[PET-OMAD-S (machine-learned potential)] Sc₂In₃Al₃N₈ in Cmm2, +1.5% shear, axes [100] and [001]: ΔE vs. the undeformed cell = 0.731 meV atom⁻¹, shear stress component = 1.186 GPa
[PET-OMat-S (machine-learned potential)] NiPdSi in F-43m, on the lattice of PtPdSi: speed of sound (longitudinal, polycrystalline) = 4.245 km s⁻¹, shear sound speed (polycrystalline) = 1.849 km s⁻¹, Debye temperature (elastic) = 248.3 K
[DFT (PBEsol)] D022-TiGa3 in I4/mmm, -3% uniaxial strain along [110], other dimensions held: average DOS within approximately ±0.2 eV of the Fermi level = 0.343 states/eV per atom, average vF = 5.808 10⁵ m/s
[rigid-ion Morse (force field)] Mg2Zn3O5 in R3m, +0.8% biaxial strain in the (0001) plane: ΔE vs. the undeformed cell = 1.118 meV atom⁻¹, mean in-plane stress (negative in compression) = 1.876 GPa
[MS2] Al₃P₂As in P3m1: V/N = 21.3 Å3/atom
[DFT (PBEsol)] Cs₃CuF₅ in P4/mbm: maximum local spin moment = 0.660 μ_B
[DFT (PBE)] cubic perovskite RbNbO₃: lattice parameter along the a axis = 4.069 Å, D_calc = 5.579 g/cm^3, average distance from each atom to its closest neighbor = 2.203 Å
[PET-OMAD-S (machine-learned potential)] TaNbWC₃ in P3m1, -1.5% [0001] uniaxial strain: V/N = 10.7 Å3/atom
[HSE06 hybrid DFT] rutile (TiO₂): calculated Eg^dir = 3.266 eV; vs experiment: smallest direct gap = 3.2 eV (rutile)
[AM05] Ag₂In₂Sb in Cm: average DOS within approximately ±0.2 eV of the Fermi level = 0.367 states/eV per atom
[GLLB-SC] monoclinic Ag₂CO₃, -2.4% [010] uniaxial strain: CBM effective mass = 0.72 m_0
[PBE0] ZnCO₃ in R-3c, lattice parameters set to MnCO₃ values: calculated Eg = 6.14 eV
[DFT-LDA] wurtzite CdS in P6₃mc, -1.2% biaxial strain parallel to (0001): V/N = 23.5 Å3/atom; vs experiment: unstrained CdS (P63mc): volume = 25.12 Å³/atom (diffraction)
[MACE-MPA-0 (machine-learned potential)] La₂MnAl₈ in P4/mmm: arithmetic mean of the Voigt and Reuss shear moduli = 55.85 GPa, VRH Young's modulus = 133.3 GPa, elastic constant C11 = 144.3 GPa, elastic constant C12 = 30.03 GPa, elastic constant C13 = 40.33 GPa, elastic constant C33 = 142.4 GPa
[DFT (PBEsol)] MgZn₂O₃ in Cm, -1.2% biaxial strain parallel to (100): lattice parameter along the a axis = 11.92 Å, b lattice parameter = 3.222 Å, c-axis lattice parameter = 7.561 Å, D_calc = 4.789 g/cm^3, average distance from each atom to its closest neighbor = 1.962 Å, minimum first-shell distance around Zn = 1.960 Å
[DFT (PBE)] CuAu-I ordered In₀.₅Ga₀.₅As in P-4m2, +1.5% [110] uniaxial strain (remark: without LO-TO splitting): highest phonon wavenumber at q = 0 (without LO–TO splitting) = 230 cm^-1
[DFT (PBE)] Cu₂PbO₂ in C2/c, -2.25% biaxial strain parallel to (001): CBM effective mass = 0.41 m_0
[PBE+D3(BJ)] InGa₃Se₃S in P3m1: K0 = 30 GPa
[MACE-MPA-0 (machine-learned potential)] NiPtAu₂ in P-6m2: min. optical phonon freq. at Γ (imag. as negative) = 29.51 cm^-1
[DFT (PBEsol)] ordered Ge₀.₂₅Si₀.₇₅ in Cm: ΔHf = 0.01 eV per atom
[DFT (PBEsol)] L10 TiAl, lattice parameters set to TiGa values: average DOS within approximately ±0.2 eV of the Fermi level = 0.884 states/eV per atom, average vF = 3.736 10⁵ m/s, arithmetic mean of the Voigt and Reuss shear moduli = 76.12 GPa, VRH Young's modulus = 193.8 GPa, elastic constant C11 = 231.4 GPa, elastic constant C12 = 78.75 GPa; vs experiment: unstrained TiAl (γ, P4/mmm): shear modulus = 70.1 GPa, Young's modulus = 175 GPa
[SevenNet-l3i5 (machine-learned potential)] B1 ZnO, -1% biaxial strain parallel to (110): ΔE vs. the undeformed cell = 1.735 meV atom⁻¹, mean in-plane stress (negative in compression) = -2.709 GPa
[PBE+U] V6Ag3O13 in C2/m: lattice parameter along the a axis = 14.96 Å, b lattice parameter = 3.797 Å, c-axis lattice parameter = 9.570 Å, lattice angle β of the conventional cell = 102.9 deg
[DFT (PBEsol)] Pt₂AgZn in Pmmm, -2% biaxial strain parallel to (100): longest Pt bond length in the first coordination shell = 2.957 Å, strain along the (100) plane normal = 2.198 %
[DFT (PBE)] KBa₄P₃O in I4/mcm: min. optical phonon freq. at Γ (imag. as negative) = 53.73 cm^-1
[PET-OMat-S (machine-learned potential)] ZrSiC2 in P63mc: arithmetic mean of the Voigt and Reuss shear moduli = 55.27 GPa, VRH Young's modulus = 148.9 GPa, elastic constant C11 = 261.7 GPa, elastic constant C12 = 98.91 GPa, elastic constant C13 = 123.2 GPa, elastic constant C33 = 242.3 GPa
[WC] CdGa₂GeN₄ in I-4, under biaxial strain of +1.5% in the (001) plane, other dimensions fixed: calculated Eg = 0.79 eV
[DFT (PBEsol)] ordered In₀.₅Al₁.₅O₃ in C2/m: ΔHf = -2.62 eV per atom
[SevenNet-l3i5 (machine-learned potential)] K5CuSe3 in P-62m: min. optical phonon freq. at Γ (imag. as negative) = 38.06 cm^-1
[DFT (PBE)] YPdC₂ in Amm2: D_calc = 6.581 g/cm^3, average distance from each atom to its closest neighbor = 1.877 Å, lattice parameter along the a axis = 3.582 Å, b lattice parameter = 4.763 Å, c-axis lattice parameter = 6.487 Å, mean Pd-site bond distance (CN = 4) = 2.119 Å
[DFT (PBE)] ZnAl₂S₄ in Fd-3m, -0.8% [110] uniaxial strain: V/N = 18.3 Å3/atom; vs experiment: unstrained ZnAl2S4 (Fd-3m): volume = 17.88 Å³/atom (diffraction)
[DFT-LDA] Sb₃As in R-3m, under biaxial strain of +3% in the (0001) plane, other dimensions fixed: min. optical phonon freq. at Γ (imag. as negative) = 49.43 cm^-1